Crystal	Space group	System	Functional	Remark	Atomic volume [Å3/atom]	measured
Rh2In2Sn	P-3m1	-	PBEsol	-	18.8	-
RbHgScF6	P312, trigonal	-	PET-OMat-S+D3(BJ) (machine-learned potential)	-	19.3	-
BaMgCdSb2	F222, orthorhombic	-	optB88-vdW	-	31.2	-
Li3Tl	Fm-3m, cubic	-	r2SCAN	-	18.3	volume = 18.55 Å³/atom (diffraction)
MgCd3Hg2S6	P3m1, trigonal	-	PBEsol	-	24.6	-
ZnCdSn2Sb4	I-4, tetragonal	-	PET-OMat-S (machine-learned potential)	-	34.5	-
YGaSi2O7	C2	-	r2SCAN	-	11.4	-
Ca2Co2BSi	Immm, orthorhombic	-1% biaxial strain in the (100) plane	HSE06	-	17.4	-
GeSiO4	Pmmm, orthorhombic	-	PBEsol	-	8.6	-
Mg2Al2Se5	P-3m1, trigonal	-	r²SCAN+D3(BJ)	-	22.9	-
gallium(III) arsenide	P42/mnm, tetragonal	-	GFN1-xTB (tight binding)	-	25.4	GaAs (F-43m): volume = 22.59 Å³/atom (diffraction)
Hf2NbC3	P-3m1	-0.8% uniaxial strain along [0001]	MS-B86bl	-	11.9	-
Ca2IrNiO6	I4/m	-	HSE06	doubtful: the run may have ended in a false, metastable or unconverged electronic or spin state	11.0	-
HfTiO	P3m1, trigonal	-	LDA	-	13.2	-
Ba3CaBiTe2Br	Immm, orthorhombic	-	r2SCAN	-	41.1	-
RhSbSe	P213, cubic	at 10 GPa	OFR2	-	18.5	-
M'-type yttrium tantalate	-	-1% biaxial strain in the (100) plane	CHGNet 0.3.0 (machine-learned potential)	-	12.5	unstrained YTaO4 (P2/c): volume = 12.25 Å³/atom (diffraction)
rutile tungsten dioxide	-	-1% biaxial strain in the (100) plane	TM	-	11.1	unstrained WO2 (P21/c): volume = 11.09 Å³/atom (diffraction)
WCu2	P6/mmm, hexagonal	-	MACE-MPA-0 (machine-learned potential)	-	13.1	-
Sr2Fe2OSe2F2	I4/mmm, tetragonal	at 8 GPa	r2SCAN	-	15.7	-
MoCoRh5Ga	Pmmm	-	HSE06	-	13.3	-
Ba3Ca3Bi2SbH3	R32, rhombohedral	-	PBEsol	-	27.9	-
Li2HgBr4	P-42m, tetragonal	-	PBEsol+U+D3(BJ)-ATM	-	26.5	-
Sn5SSe2Te2	R3m, rhombohedral	-	r2SCAN	-	29.2	-